{"compound": "Al1 As1 In3 Sb3", "space_group": "Pmm2", "system": "aluminum-site germanium, 1 out of 4", "method": "HSE06", "remark": "doubtful: it includes the strain energy of another functional's geometry", "energy of substitution [eV]": 1.48}
{"compound": "Au2 Ca1 In1", "space_group": "Fm-3m", "method": "LDA", "density of electronic states g(E) within roughly 0.4 eV on either side of the Fermi level [states/eV per atom]": 0.360}
{"compound": "Ge1 Ir1 Ta1", "space_group": "Pnma", "method": "OFR2", "calculated bandgap energy [eV]": 0.00, "experiment": "Ge1 Ir1 Ta1 (cubic half-Heusler (LiAlSi-type), F-43m): band gap 1.64 eV (ceramic, 300 K, UV-vis diffuse reflectance)"}
{"compound": "Ca2 Cd1 I6", "space_group": "C2/m", "system": "neutral iodine vacancy defect (next to 2 Ca and 1 Cd), 27 atoms per supercell", "method": "r2SCAN+rVV10", "M_tot per cell [μ_B]": 1, "largest local magnetic moment (spin contribution) [μ_B]": 0.324}
{"compound": "Fe1 In1 O6 Zn3", "space_group": "R3m", "system": "neutral oxygen vacancy defect (site 4 of 6), 33 atoms per supercell", "method": "HSE06", "remark": "not the ground state", "density of electronic states g(E) within roughly 0.4 eV on either side of the Fermi level [states/eV per atom]": 0.040, "spin polarisation in the vicinity of the Fermi level [%]": 42.12, "M_tot per cell [μ_B]": 14.99, "largest local magnetic moment (spin contribution) [μ_B]": 4.055}
{"compound": "Fe1 O3 Zn1", "space_group": "R-3", "system": "zinc-site indium, 1 out of 8", "method": "r2SCAN", "a-axis length [Å]": 5.050, "unit cell dimension c [Å]": 13.76, "mean dopant-site bond length (CN = 3) [Å]": 2.101, "relative change in mean atomic volume [%]": 1.919}
{"compound": "MgZr3Ti2", "space_group": "P4/mmm", "system": "Ag substituting for Mg, 1 in 4", "method": "r2SCAN", "a-axis length [Å]": 3.050, "unit cell dimension c [Å]": 13.47, "mean dopant-site bond length (CN = 12) [Å]": 3.203, "relative change in mean atomic volume [%]": -1.766}
{"compound": "TaNb2WCo8", "space_group": "P3m1", "method": "r2SCAN", "density of electronic states g(E) within roughly 0.4 eV on either side of the Fermi level [states/eV per atom]": 1.405}
{"compound": "Ag3 Au1 Zn1", "space_group": "Cm", "method": "r2SCAN", "remark": "doubtful: the cell and its end members may not have kept one structure", "enthalpy of mixing ΔH_mix from the C2/m end members Au2Ag3 and Zn2Ag3 [meV atom⁻¹]": -18.80}
{"compound": "stibnite Sb2S3", "space_group": "Pnma", "system": "As substituting for Sb (3-fold site), 1 in 16", "method": "r2SCAN+rVV10+SOC", "remark": "doubtful: it includes the strain energy of another functional's geometry", "energy of substitution [eV]": 0.48}
{"compound": "CdF2", "space_group": "P42/mnm", "system": "(110) surface, 14.5 Å film", "method": "HSEsol+SOC", "E_vac − E_VBM [eV]": 9.47, "experiment": "CdF2 (Fm-3m): ionisation energy 11.7 eV (photoemission threshold, Ar-sputtered and annealed surface, UPS)"}
{"compound": "Ca1 Si1 Sr1", "space_group": "F-43m", "system": "neutral silicon vacancy defect, 24 atoms per supercell", "method": "HSE06", "M_tot per cell [μ_B]": 2, "largest local magnetic moment (spin contribution) [μ_B]": 0.031}
{"compound": "Sc8 Y1", "space_group": "I4/mmm", "method": "PET-OMat-S (machine-learned potential)", "E_form [eV atom⁻¹]": 0.06}
{"compound": "C1 Si1 Ti3(001)", "space_group": "Pnma", "system": "11.8 Å thick", "method": "N12", "calculated bandgap energy [eV]": 0.00}
{"compound": "Nd1 P2 Rh2", "space_group": "P4/nmm", "method": "PET-OMat-S (machine-learned potential)", "E_form [eV atom⁻¹]": -1.12}
{"compound": "Cu4 S1 Sn2 Te5", "space_group": "P1", "method": "PBEsol", "calculated bandgap energy [eV]": 0.00}